Computed values

Q: What does HSE03 give for TaPt3Se8 [C2/m] (+1.6% uniaxial strain along [001], other dimensions held)?
A: The theoretical energy band gap is 0.00 eV.

Task: estimate the PBE0 result for C6H10Br2N2Pt [P21/c].
Answer: theoretical energy band gap 4.73 eV

Q: What does r2SCAN meta-GGA give for Ir2Ni2Ge3Si [Pm] (+3% biaxial strain in the (010) plane)?
A: The theoretical energy band gap is 0.00 eV.

Task: estimate the DFT (PBEsol) result for Pb3Sn2HgS6 [C2/m] (remark: doubtful: the gap is so narrow that the bands may be crossed or inverted).
Answer: theoretical energy band gap 0.04 eV

Q: What does PBEsol+D3(BJ) give for N (elemental nitrogen) [Cmcm] (at 3 GPa)?
A: The theoretical energy band gap is 5.61 eV.
Experiment gives N2 (Pa-3) an optical gap of 8.5 eV (film, 6 K, VUV absorption).

Q: What does Hartree-Fock give for Y4Ta3NbO16 [C2]?
A: The theoretical energy band gap is 13.88 eV.

Q: What does HISS give for Zr3Se [Cmcm] (on the lattice of Ti3Se)?
A: The theoretical energy band gap is 0.00 eV.

Q: What does AM05 give for Ca2AgHgAs2 [P-6m2]?
A: The theoretical energy band gap is 0.00 eV.

Q: What does mBEEF give for Hf2Ag2ZnF14 [C2/m]?
A: The theoretical energy band gap is 0.46 eV.

Task: estimate the r2SCAN+rVV10 result for NbMoTe4 [Amm2] (+1.6% uniaxial strain along [100], other dimensions held).
Answer: theoretical energy band gap 0.00 eV

Task: estimate the HSE06 hybrid DFT result for CuPtNi2Al2 [Amm2] (-0.8% uniaxial strain along [001]).
Answer: theoretical energy band gap 0.00 eV

Q: What does mBEEF give for Ti2TaV3C4 [P-3m1] (at 8 GPa)?
A: The theoretical energy band gap is 0.00 eV.